Computed values

According to DFT (r2SCAN), GaFe6V5 [Immm] has a free-carrier plasma frequency of 3.13 eV, a root-mean-square Fermi velocity of 2.17 ×10⁵ m/s, a ρλ of 12.3 ×10⁻¹⁶ Ω m², a minimum unscreened plasma frequency of 2.63 eV, a maximum plasma energy ħω_p of 3.50 eV and a resistivity–mean free path product along the best axis of 10.9 ×10⁻¹⁶ Ω m². At the hybrid DFT (HSE06) level, IrInSr2O6 [C2/m] shows a maximum absolute local magnetic moment on Ir (atomic-sphere integration) of 0.90 μ_B and a maximum absolute local magnetic moment on O (atomic-sphere integration) of 0.17 μ_B. According to r²SCAN+rVV10, La6Ge2Se3S [C2/m] has a Vzz at the Ge nucleus of -0.68 ×10²¹ V/m², a germanium electric field gradient (EFG) asymmetry parameter of 0.78, an absolute value of eQV_zz/h at the germanium nucleus of 3.21 MHz, a highest nuclear quadrupole resonance frequency of germanium of 0.507 MHz, a Vzz at the S nucleus of -1.17 ×10²¹ V/m² and a sulfur electric field gradient (EFG) asymmetry parameter of 0.29. At the DFT (r2SCAN) level, ReTb3O7 [Amm2] shows a distance between the nearest rhenium and oxygen atoms of 1.89 Å and a distance between the nearest terbium and oxygen atoms of 2.22 Å. At the r²SCAN+rVV10 level, BiPtLa3 [Cmcm] shows a La 5d PDOS at EF (states/eV/La atom) of 1.03, a La 4f PDOS at EF (states/eV/La atom) of 0.10, a Pt 5d PDOS at EF (states/eV/Pt atom) of 0.11, a Bi 6s PDOS at EF (states/eV/Bi atom) of 0.020 and a Bi 6p PDOS at EF (states/eV/Bi atom) of 0.25. According to DFT (r2SCAN), Np3ZrP4 [Cmmm] has a D(EF) of 0.51 per eV per atom. According to r²SCAN+rVV10, C12H12CoS [C2] has a calculated band gap of 1.32 eV. At the r²SCAN+U level, WMnO3 [R-3] shows a density-of-states mass of conduction electrons of 0.75 m_e, a conduction band effective density of states Nc at 300 K of 1.6e+19 cm^-3, an energy distance to the next-lowest conduction band with the same spin orientation of 0.37 eV, an absolute energy difference between the majority- and minority-spin conduction band edges of 0.92 eV, a mh* of 3.0 m_e and a valence-band density-of-states effective mass of 6.3 m_e. At the DFT (r2SCAN) level, Pd2Eu3 [R-3] shows a calculated band gap of 0.00 eV. At the DFT (r2SCAN) level, Zn3Ba2 [Immm] shows an Im ε_inter at ħω = 0.5 eV of 52, an Im ε_inter at ħω = 0.75 eV of 40, an Im ε_inter at ħω = 1 eV of 31, an Im ε_inter at ħω = 1.25 eV of 23, an Im ε_inter at ħω = 1.5 eV of 23 and an Im ε_inter at ħω = 2 eV of 12. At the hybrid DFT (HSE06) level, marcasite-type osmium diphosphide shows a calculated smallest direct band-gap energy Eg,dir of 1.81 eV, a calculated Eg (with SOC) of 1.35 eV and a calculated direct band gap with SOC of 1.62 eV. In the lab, it shows a band gap of 1.13 eV (powder, 298 K, diffuse reflectance). At the DFT (r2SCAN) level, Zr2CaF10 [C2/c] shows an atomic volume of 14.4 Å3/atom. According to DFT (r2SCAN), Al3AuHf2 [Fmmm] has a ratio of absorption cross-section to particle volume for a small sphere suspended in water at wavelengths of 400 to 700 nm of 12 μm²/μm³ and a ratio of absorption cross-section to particle volume for a small sphere suspended in water at wavelengths of 700 to 1350 nm of 4.8 μm²/μm³. At the DFT (r2SCAN) level, MoTiC2 [R-3m] shows a Ti 3d PDOS at EF (states/eV/Ti atom) of 0.32, a Mo 4d PDOS at EF (states/eV/Mo atom) of 0.59 and a C 2p PDOS at EF (states/eV/C atom) of 0.15. At the DFT (r2SCAN) level, Hf2Ni3PdAl2 [P-4m2] shows an average QTAIM atomic volume of Hf of 12.8 Å^3, an average QTAIM atomic volume of Ni of 16.7 Å^3, an average QTAIM atomic volume of Pd of 21.2 Å^3 and an average QTAIM atomic volume of Al of 9.2 Å^3. At the DFT (r2SCAN) level, In2CuAsS2 [I-4m2] shows a Vzz at the Cu nucleus of 1.01 ×10²¹ V/m², a copper electric field gradient (EFG) asymmetry parameter of 0.00, an absolute value of eQV_zz/h at the copper nucleus of 5.39 MHz, a highest nuclear quadrupole resonance frequency of copper of 2.69 MHz, a Vzz at the In nucleus of 3.13 ×10²¹ V/m² and an indium electric field gradient (EFG) asymmetry parameter of 0.94. At the r²SCAN+rVV10 level, NaAg2I3 [Cc] shows an average QTAIM atomic volume of Na of 11.1 Å^3, an average QTAIM atomic volume of Ag of 25.8 Å^3 and an average QTAIM atomic volume of I of 52.2 Å^3. At the hybrid DFT (HSE06) level, MnBaSe3 [P21/m] shows a calculated band gap of 0.00 eV. At the r²SCAN+rVV10 level, InNb4Te8 [Imm2] shows a width of the fully spin-polarized energy window below the VBM of 0.12 eV and a conduction band edge splitting ΔEc between spin channels of 0.12 eV. At the DFT (r2SCAN) level, Ir2Sr2O7 [Fd-3m] shows an Im ε_inter at ħω = 0.5 eV of 39, an Im ε_inter at ħω = 0.75 eV of 33, an Im ε_inter at ħω = 1 eV of 18, an Im ε_inter at ħω = 1.25 eV of 6.2, an Im ε_inter at ħω = 1.5 eV of 2.0 and an Im ε_inter at ħω = 2 eV of 0.78. At the DFT (r2SCAN) level, Cu5O12As2 [P-1] shows a 2p orbital population per O atom (occupied states) of 4.9 and a barycentre of the filled part of the O 2p band referenced to the valence band edge Ev of -3.40 eV. According to DFT (r2SCAN), Ru2RhSr6O12 [C2/m] has a slope of ln(magnetic moment) vs. ln(volume) of 0.62 and a bulk modulus B of 140 GPa. At the DFT (r2SCAN) level, GdCeAs [I4/mmm] shows an Im ε_inter at ħω = 3 eV of 13 and an Im ε_inter at ħω = 5 eV of 8.0. At the DFT (r2SCAN) level, Zr3CrS6 [R-3] shows a 3d orbital population per Cr atom (occupied states) of 4.8, an occupied Cr 3d band center relative to the Fermi level of -2.30 eV, a 4d orbital population per Zr atom (occupied states) of 2.8, a 3p orbital population per S atom (occupied states) of 4.6 and an occupied S 3p band center relative to the Fermi level of -4.17 eV.